With r²SCAN+SOC, we obtain for zinc telluride (ZnTe) [P63mc] a σcc/τ at zero doping and T = 900 K of 0.00015 ×10¹⁸ per Ω m s.
With r2SCAN, we obtain for FeCoNiIr [Pmmm] a ηQ(Ni) of 0.01, an electric field gradient (EFG) Vzz at iridium nuclei of 3.89 ×10²¹ V/m² and a ηQ(Ir) of 0.47.
Calculations on the ZnSe0.8125Te0.1875/In0.0625Al0.4375Ga0.5P0.75Sb0.25 heterojunction, (110) orientation, at the in-plane lattice constant of Ge with HSE06+SOC (remark: this method failed a lab check: barrier for electrons) yield a conduction-band edge of In0.0625Al0.4375Ga0.5P0.75Sb0.25 above that of ZnSe0.8125Te0.1875 of 0.155 eV.
Calculations on Cr_Sr in Ba2SrO3 [Immm] with r²SCAN with HSE06 band edges yield a transition level ε(+4/+3) measured from the VBM of 0.17 eV.
With GW (G0W0@r²SCAN), we obtain for potassium tetrafluoronickelate (K2NiF4) [I4/mmm] a quasiparticle weight at the conduction band minimum of 0.73.
Calculations on YFeCoGe2 [I-4m2] with r2SCAN yield a Drude plasma energy ħΩ_p of 1.51 eV, a root-mean-square Fermi velocity of 2.31 ×10⁵ m/s, a λ × ρ0 of 55.0 ×10⁻¹⁶ Ω m², a lowest free-carrier plasma energy of 1.34 eV, an ωp,max of 1.80 eV and a figure of merit ρλ along the optimal transport axis of 42.5 ×10⁻¹⁶ Ω m².
Calculations on Sc4Co2Au [R-3m] with r²SCAN+SOC yield a Co orbital magnetic moment (spin quantization axis along [0.50 1 −0.07]) of 0.042 μB, an Au orbital magnetic moment (spin quantization axis along [0.50 1 −0.07]) of 0.006 μB, a m_orb(Co) for M ∥ [121] of 0.044 μB and a m_orb(Au) for M ∥ [121] of 0.001 μB.
Calculations on Y3Al2 [P42/mnm] with r2SCAN yield a magnetic moment of 0.00 μB/atom.
Calculations on La2NiSi [R3m] with r2SCAN yield a number of 3p electrons per silicon atom in filled states of 3.0 and an occupied Si 3p band center relative to the Fermi level of -2.49 eV.
With r2SCAN, we obtain for BaCu5AuP2 [P4/mmm] a magnitude of CQ(Au) of 63.2 MHz and a highest pure quadrupole resonance frequency of gold of 31.6 MHz.
Calculations on K3CuF7 [P4/mbm] with r2SCAN yield a spin polarisation P(EF) of -44 %.
With HSE06+SOC, we obtain for holes in SBT (SrBi2Ta2O9) [I4/mmm] a 300 K Seebeck coefficient when doped to 1e+18 carriers per cubic centimeter of 732 uV/K, a 300 K Seebeck coefficient when doped to 1e+19 carriers per cubic centimeter of 534 uV/K, a 300 K Seebeck coefficient when doped to 1e+20 carriers per cubic centimeter of 337 uV/K and a 300 K Seebeck coefficient when doped to 1e+21 carriers per cubic centimeter of 150 uV/K.
As measured, Nb (Im-3m) has a volume of 17.98 Å³/atom (diffraction). With B3LYP, we obtain for niobium metal (Nb) a volume of 18.5 A^3/atom.
With r2SCAN, we obtain for Ca5PtAg4 [P4/mmm] an electric field gradient (EFG) Vzz at platinum nuclei of -5.15 ×10²¹ V/m² and a ηQ(Pt) of 0.00.
With r2SCAN, we obtain for RbLi2Ga2(BO3)3 [P2/c] (at 300 K) a lattice thermal conductivity κL in the a direction of 2.2 W m⁻¹ K⁻¹, a lattice thermal conductivity κl in the b direction of 2.5 W m⁻¹ K⁻¹ and a lattice thermal conductivity along [001] of 1.9 W m⁻¹ K⁻¹.
Calculations on Nb_Ga in beta-gallia (site 4i at 0.34 0 0.19) with r²SCAN with HSE06 band edges (remark: further charges may be stable) yield a transition level ε(+2/+1) measured down from the CBM of 1.06 eV.